Simulation summary

WMo2O8 [C2/m] / PBEsol+DMFT / largest persistent d-electron local moment in the paramagnet 0.104 μ_B / largest instantaneous d-shell moment m_inst 1.591 μ_B / mass enhancement m*/m 1.071
C4H6N2O4 [P-1], at 3 GPa / HSE06+D3(BJ) / calculated minimum direct energy gap 4.686 eV / hole effective mass (harmonic mean over directions) 4.073 m0
UCo6Ge6 [P6/mmm], +2.4% [11-20] uniaxial strain, lateral dimensions fixed / DFT (PBEsol) / spin polarisation near the Fermi level 28.64 % / largest local magnetic moment (spin contribution) 1.584 μ_B / strain energy 6.810 meV atom⁻¹ / σ (uniaxial, tension positive) 6.603 GPa
La2FeRhO6 [R-3] / DFT (LDA) (remark: doubtful: it includes the strain energy of another functional's geometry) / enthalpy of formation -2.51 eV per atom
MgSn2P2 [Cmc21] / r2SCAN-L (remark: doubtful: it includes the strain energy of another functional's geometry) / enthalpy of formation -0.20 eV per atom
Au2CuSn4 [C2/m], pressure: 1.5 GPa / GAM / calculated Eg 0.00 eV
MnPt2Co3 [C2/m] / r2SCAN+rVV10 / electronic DOS in a window of about ±0.2 eV centered on the Fermi energy 0.696 states/eV per atom / spin polarisation near the Fermi level -54.09 % / largest local magnetic moment (spin contribution) 3.769 μ_B
Mo2NiCuAl4 [Amm2] / EAM (force field) (remark: doubtful: it relaxed to a cell whose proportions differ from the given one's by over 8%) / Voigt–Reuss–Hill shear modulus 15.89 GPa / Young's modulus E in the Hill approximation 44.61 GPa / VRH Poisson's ratio 0.404 / longitudinal wave velocity of the polycrystalline aggregate 4.165 km/s / transverse elastic wave velocity in the polycrystal 1.675 km/s / Debye temperature (elastic) 226.7 K
Ca2C3 [Pnnm] / DFT (r2SCAN) / cell volume per atom 17.1 A^3/atom
USbTe [I4/mmm] / hybrid DFT (HSE06) (remark: doubtful: it includes the strain energy of another functional's geometry) / enthalpy of formation -1.08 eV per atom
hydrogen chloride (HCl) [I4mm], pressure: 1.5 GPa / DFT (LDA) / cell volume per atom 14.4 A^3/atom [experiment: HCl (Cmc21) at ambient pressure: volume 19.77 Å³/atom (diffraction)]
Y3Co4As4 [Immm] / PET-OMat-S (machine-learned potential) / lowest zone-center optical phonon frequency (negative if imaginary) 55.70 cm-1
ordered Cd0.4Hg0.6S0.4Te0.6 [Cm] / hybrid DFT (HSE06) / calculated minimum direct energy gap 0.233 eV
ruthenium (Ru) [Im-3m] / hybrid DFT (HSE06) / electronic DOS in a window of about ±0.2 eV centered on the Fermi energy 1.134 states/eV per atom / average Fermi velocity 6.917 10⁵ m/s / E − E_fcc 571.5 meV atom⁻¹
Sr5N2Se2 [C2/m], biaxial ε∥ = -3%, (001) plane / hybrid DFT (HSE06) / unit cell dimension a 13.80 angstrom / b-axis length 4.882 angstrom / cell length c 8.127 angstrom / density ρ 4.519 g/cm3 / mean NN distance 2.644 angstrom / shortest Se–X distance (X in the first shell) 2.996 angstrom
FeCo9Pt2 [P3m1], biaxial ε∥ = +3%, (11-20) plane / DFT (PBEsol) / cell volume per atom 12.0 A^3/atom